Within r2SCAN+D3(BJ), W3MoS2Te6 in Pm (-1.2% strain applied along the [100] axis) is found to have an average DOS within approximately ±0.4 eV of the Fermi level of 0.231 states/eV per atom, a strain-induced change in total energy of 1.717 meV/atom and a uniaxial tensile stress (negative in compression) of -1.877 GPa.
RuMoN in P4/nmm (on the lattice of TaMoN) was studied in GGA-PBEsol, where its mean distance to the closest neighbouring atom equals 2.018 angstrom and its average distance from the Ru site to its 5 nearest neighbors equals 2.177 angstrom.
hcp Cu in P63/mmc was studied in vdW-DF-cx, where its average volume per atom equals 11.5 Å3/atom. In experiments on Cu (Fm-3m), the volume is 11.81 Å³/atom (diffraction).
Within RPBE, rutile SnO2 in P4_2/mnm is found to have an average volume per atom of 12.9 Å3/atom. Experiment gives SnO2 (P42/mnm) a volume of 11.91 Å³/atom (diffraction).